Calculated properties

SevenNet-l3i5+D3(BJ) (machine-learned potential) predicts that SnSiGeAs4 [P2] (-1.5% biaxial strain in (001), no Poisson relaxation) has an E(ε) − E(0) of 4.029 meV per atom and a ⟨σ∥⟩ (tension positive) of -1.850 GPa.
DFT (LDA) gives alpha-Mg (+1.5% [11-20] uniaxial strain) an average volume per atom of 22 A^3/atom. In experiments on unstrained Mg (P63/mmc), the volume is 23.24 Å³/atom (diffraction).
DFT (LDA) gives ordered Ga0.75Al0.25N [P3m1] an electron effective mass of 0.21 m_0.
SCAN predicts that ordered PbHf0.5Ti0.5O3 [P4mm] (+2% (001) biaxial strain) (remark: doubtful) has an electron effective mass of 1.11 m_0.
DFT-PBE predicts that CdTe [P63/mmc] has an average volume per atom of 29 A^3/atom. Measurements on CdTe (F-43m) find a volume of 34.01 Å³/atom (diffraction).
PET-OMat-S (machine-learned potential) predicts that In2BAlN4 [Cm] has an average volume per atom of 12 A^3/atom.
DFT-PBE predicts that MnS2 [Pnnm] (+1.5% (001) biaxial strain) has a d_max from S to its first coordination shell of 2.416 Å and an ε⊥ (normal to the (001) plane) of -0.672 %.
WC predicts that HfTaMoC3 [C2/c] has an electronic density of states near the Fermi level (within about 0.4 eV) of 0.399 states/eV per atom.
GLLB-SC gives Ga3PAsSb [Imm2] (+1% biaxial strain in (001), no Poisson relaxation) a calculated minimum direct band gap of 0.632 eV.
DFT-PBEsol predicts that Mg6SeTe5 [Cmmm] (+1.6% (001) biaxial strain) has an average volume per atom of 25 A^3/atom.
DFT-PBEsol gives Cu2Sb-type MnAlGe (-2% [001] uniaxial strain) a total magnetic moment per atom of 0.6 μB per atom. As measured, unstrained MnAlGe (Cu2Sb type, P4/nmm) has a saturation moment per atom of 0.567 μB.
DFT (r2SCAN) predicts that ScLaAl2O6 [P-3m1] (remark: without LO-TO splitting) has an ω_max(Γ) of 865 cm-1.
DFT-PBEsol gives K2SeBr6 [Fm-3m] (-0.5% (001) biaxial strain) an average volume per atom of 31 A^3/atom. Measurements on unstrained K2SeBr6 (Fm-3m) find a volume of 30.91 Å³/atom (diffraction).
GLLB-SC predicts that SrAl2ZrO6 [P4/mmm] (at 9 GPa) has a calculated minimum direct band gap of 4.611 eV.
DFT-PBE predicts that NiSi2 [Fm-3m] has a lowest zone-center optical phonon frequency (negative if imaginary) of 297.7 cm-1.
DFT-PBEsol predicts that LiMgBO3 [C2/c] has an average volume per atom of 9 A^3/atom.
PET-OMat-S (machine-learned potential) predicts that ZnSe [P63mc] (with the lattice vectors of MnSe) has a G_Hill of 24.82 GPa, a VRH-averaged elastic modulus E of 59.82 GPa, an elastic stiffness c11 of 68.17 GPa, an elastic stiffness c12 of 19.51 GPa, an elastic stiffness c13 of 12.78 GPa and an elastic stiffness c33 of 77.82 GPa. When unstrained ZnSe (F-43m) is measured, the shear modulus is 29 GPa (polycrystal, 298 K) and the Young's modulus is 71 GPa (Kodak Irtran 4).
DFT-PBEsol gives GaAl2P2As [Cm] a formation energy from the elements of -0.5 eV atom⁻¹.
HSE06@PBE predicts that SiCl3 [C2/m] ([010]–[100] shear strain: +4.5%) has a calculated energy gap of 6.1 eV.
SevenNet-0 (machine-learned potential) predicts that Ti3Co3Ge2Si [P-6] has a bulk modulus B0 of 170 GPa.
PBEsol+U gives ScBi2FeO6 [R3] (+1.5% (0001) biaxial strain) (remark: not the ground state) a total magnetic moment per atom of 0.5 μB per atom.
DFT (r2SCAN) predicts that NbC [Fm-3m] (with the lattice vectors of VC) has a bulk modulus B0 of 735 GPa. Experiment gives unstrained NbC (NaCl type, Fm-3m) a bulk modulus of 311 GPa.
DFT-PBEsol gives a sheet of FeGaO2Cl2 (remark: not the ground state; doubtful) a work function Φ of 6.4 eV.
WC gives a sheet of ordered Bi2Te1.5Se1.5 (in-plane εxx = εyy = +0.75%) an electron effective mass of 0.09 m_0.
PBE0 predicts that La2TaNbO8 [P2] (+0.5% uniaxial strain along [001]) has a calculated minimum direct band gap of 6.042 eV.
HSE06@PBE gives AlNbO4 [Cmmm] (+2.4% (010) biaxial strain) a calculated minimum direct band gap of 3.431 eV.
DFT (r2SCAN) gives NiCu3 [I4/mmm] (remark: doubtful: it includes the strain energy of another functional's geometry) a formation energy from the elements of 0.0 eV atom⁻¹.
DFT-PBE gives CaCl2 [P42/mnm] a lowest zone-center optical phonon frequency (negative if imaginary) of 16.91 cm-1, a mean high-frequency relative permittivity of 2.737, a directionally averaged long-wavelength refractive index of 1.654 and a birefringence Δn (ne − no) of 0.030. Experiment gives CaCl2 (Pnnm) a refractive index of 1.52 (at 589 nm, 298 K).
DFT-PBE gives CdZn5O6 [Cm] (+1.6% (100) biaxial strain) a d_max from Cd to its first coordination shell of 2.230 Å and an ε⊥ (normal to the (100) plane) of -1.727 %.
CHGNet 0.3.0 (machine-learned potential) gives IrSi [P213] (remark: without LO-TO splitting) an ω_max(Γ) of 215 cm-1.
GFN1-xTB (tight binding) gives PbSi4Ge5 [I-4m2] an average volume per atom of 25 A^3/atom.
SevenNet-l3i5 (machine-learned potential) gives Cu2Zn3O5 [Imm2] (remark: without LO-TO splitting) an ω_max(Γ) of 477 cm-1.